Simulation summary

According to r2SCAN+rVV10, a neutral Se monovacancy (next to 2 Mo and 1 Ti) in TiMo$_2$NbSe$_8$ (space group Pmm2) (vs. pure elements, 24 atoms/cell) has a defect formation enthalpy ΔH$_f$ of 2.35 eV.

At the HSE06 level, a (100)-oriented surface of La$_8$Al$_2$Ge (space group C2/m) (8.8 Å thick layer) shows a calculated band gap E$_g$ of 0.00 eV.

At the r2SCAN level, a neutral Li interstitial in Ga$_4$NAs$_3$ (space group Amm2) (cell size N$_{atoms}$ = 32) shows an electronic DOS in a window of about ±0.4 eV centered on the Fermi energy of 0.094 states/eV per atom.

At the HISS level, a (100)-oriented surface of HgP$_2$ (space group Pna2$_1$) (14.7 Å thick layer) shows a calculated band gap E$_g$ of 2.15 eV.

At the rMS-RPBEl level, substitutional Sb on the Pd site in 1T-palladium ditelluride (1/9 substitution) (remark: doubtful) shows an electronic DOS in a window of about ±0.4 eV centered on the Fermi energy of 0.455 states/eV per atom.

At the PBEsol level, Ta$_4$C$_2$N (space group R$\bar{3}$m) shows a volume per atom of 12.1 Å³ per atom.

At the r2SCAN+rVV10 level, a sheet of Ni2Se3S (space group C2/m) (1 layer) shows an electron affinity of 5.13 eV.

At the MACE-MPA-0 (machine-learned potential) level, a (110)-oriented surface of FeNi$_5$ (space group P4/mmm) (5.2 Å thick layer) shows a surface energy γ of 2.50 J m⁻².

According to r2SCAN, In$_5$P$_2$Sb$_3$ (space group Imm2) has a formation energy per atom of -0.26 eV/atom.

At the rVV10 level, a neutral Cu interstitial in PbCdBr2I2 (space group C2/m) (36-atom cell, from the pure elements) shows a defect formation enthalpy ΔH$_f$ of 1.77 eV.

According to HSE06, a neutral Ru monovacancy in LaBiRu$_2$O$_6$ (space group Imm2) (cell size N$_{atoms}$ = 30) has a net spin magnetisation per cell of 8 μ_B and a max. atomic spin moment m$_s$ of 1.187 μ_B.

According to LDA, Ir substituting for Al in B2 NiAl (space group Pm-3m) (1 in 16) (remark: doubtful: it includes the strain energy of another functional's geometry) has an energy of substitution of 1.24 eV.

According to HISS, substitutional Si on the Sb site (3-fold site) in kagome metal potassium vanadium antimonide (1/15 substitution) has an electronic DOS in a window of about ±0.4 eV centered on the Fermi energy of 0.375 states/eV per atom.

At the r2SCAN level, a neutral F vacancy (site 2 of 6) in AuSb2F12 (space group P-1) (30-atom cell, from the pure elements) (remark: doubtful: it includes the strain energy of another functional's geometry) shows a defect formation enthalpy ΔH$_f$ of 2.66 eV.

At the HSE06 level, a (100)-oriented surface of NaBeP (space group P4/nmm) (5.6 Å thick layer) shows an average nearest-neighbor distance of 2.398 Å, an extent of the slab's atomic coordinates along the surface normal of 4.144 Å and a shortest interatomic distance of 2.108 Å.

According to PBEsol+SOC, CsGdS$_2$ (space group R$\bar{3}$m) (remark: doubtful) has a max. atomic spin moment m$_s$ of 6.734 μ_B and a largest magnitude of the atomic orbital moment μ$_L$ of 0.032 μ_B.

According to SevenNet-l3i5 (machine-learned potential), a (001)-oriented surface of CaCo$_4$In$_6$ (space group I$\bar{4}$2m) (9.5 Å thick layer) has a surface energy γ of 0.69 J m⁻².

At the WC level, a (010)-oriented surface of Ni$_3$AgSn$_3$ (space group Cm) (8.2 Å thick layer) shows an electronic DOS in a window of about ±0.2 eV centered on the Fermi energy of 0.656 states/eV per atom.

According to optB88-vdW, a (110)-oriented surface of B20 PdAl (13.7 Å thick layer) (remark: doubtful: it includes the strain energy of another functional's geometry) has a surface energy γ of 1.76 J m⁻².

According to PBEsol+DMFT, 2H-MoSe2 (space group P63/mmc) has a largest persistent d-electron local moment in the paramagnet of 0.024 μ_B and a largest instantaneous d-shell moment m$_{inst}$ of 1.756 μ_B.

At the WC level, pyrochlore scandium pyrosilicate shows a volume per atom of 9.1 Å³ per atom. In experiments on Sc2Si2O7 (C2/m), the volume is 11.47 Å³/atom (diffraction).

According to HSE06, Hf5C4N (space group C2/m) has an electronic DOS in a window of about ±0.2 eV centered on the Fermi energy of 0.121 states/eV per atom.

At the PBEsol level, a (11$\bar{2}$0)-oriented surface of Mo$_3$MnGa$_2$C$_2$ (space group P3m1) (4.5 Å thick layer) shows a work function of 4.15 eV.

According to rMS-RPBEl, substitutional Bi on the Al site in A15 Mo$_3$Al (1/8 substitution) (remark: doubtful: it includes the strain energy of another functional's geometry) has an energy of substitution of 2.63 eV.